Simulation summary

Formula; Space group; System; Functional; Remark; Result; experimental value
HfTe2; P-3m1; -; r2SCAN+rVV10; -; ΔH_f -1.0 eV atom⁻¹; -
HfZr3O8; I-42m; at 3 GPa; DFT-PBEsol; -; "lattice parameter a 5.043 Å; lattice parameter c 10.27 Å; mass per unit volume 7.375 g/cm³; average nearest-neighbour interatomic distance 2.068 Å; smallest first-neighbour distance of hafnium 2.063 Å; largest Hf–ligand distance in the first coordination shell 2.063 Å"; -
Cu3Co; Cmmm; -; PW91; -; magnetic moment per atom 0.3 μB/atom; -
ScTaC2; R-3m; +0.8% biaxial strain in the (0001) plane; PET-OMAD-S (machine-learned potential); -; atomic volume 12 Å³/atom; -
Al2TeSe; -; sheet; WC; -; calculated minimum vertical band gap 1.867 eV; -
PtTiSi; F-43m; -; DFT-PBE; without LO-TO splitting; highest phonon wavenumber at q = 0 (without LO–TO splitting) 283 cm⁻¹; -
TiO2; Fm-3m; on the lattice of ZrO2; DFT-PBE; -; calculated minimum vertical band gap 1.404 eV; unstrained TiO2 (anatase, I41/amd): smallest direct gap = 3.98 eV (experiment quoted from earlier work)
In2Ir3LiMg2; P-4m2; in the Mg2LiNi3In2 lattice; r2SCAN+rVV10; -; electronic density of states at the Fermi level N(E_F) 0.229 states/eV per atom; -
ordered In0.5Al0.5N; Cm; +2.4% biaxial strain parallel to (100), zero out-of-plane strain; optB88-vdW; -; calculated minimum vertical band gap 1.027 eV; In0.5Al0.5N (alloy, wurtzite, P63mc): optical gap = 2.56 eV (film, sputtered on sapphire, degenerate n-type 10^20-10^21 cm-3, Burstein-Moss shifted)
ordered Sc0.25In0.25Al0.5N; P3m1; -; DFT-PBE; -; bulk modulus K 155 GPa; -
TaAu3S2Te2; Cmm2; (010) plane strained biaxially by -1.6%; DFT-PBE; -; hole effective mass m_h* harmonically averaged over directions 0.343 mₑ; -
Sn8AuCo; C222; -; PET-OMat-S (machine-learned potential); -; ΔH_f -0.1 eV atom⁻¹; -
delafossite TaCuN2; -; (0001) plane strained biaxially by +2.4%; DFT-r2SCAN; -; atomic volume 13 Å³/atom; unstrained TaCuN2 (R-3m): volume = 12.38 Å³/atom (293 K, diffraction)
ordered NbSeS0.5Te0.5; -; free-standing 2D crystal; DFT-PBEsol; -; "average nearest-neighbour interatomic distance 2.542 Å; out-of-plane distance between the outermost atoms 3.477 Å; lattice parameter a 3.428 Å; lattice parameter b 5.985 Å; avg. NN distance at the Nb site (6 neighbors) 2.604 Å"; -
ordered Cd0.5Zn0.5Te; Pmn2_1; -; DFT-r2SCAN; -; "lattice parameter a 4.455 Å; lattice parameter b 7.795 Å; lattice parameter c 7.319 Å; mass per unit volume 5.659 g/cm³; average nearest-neighbour interatomic distance 2.694 Å; smallest first-neighbour distance of zinc 2.643 Å"; -
ordered CGe0.5Si2.5; Cm; -; MACE-MPA-0 (machine-learned potential); -; ΔH_f 0.3 eV atom⁻¹; -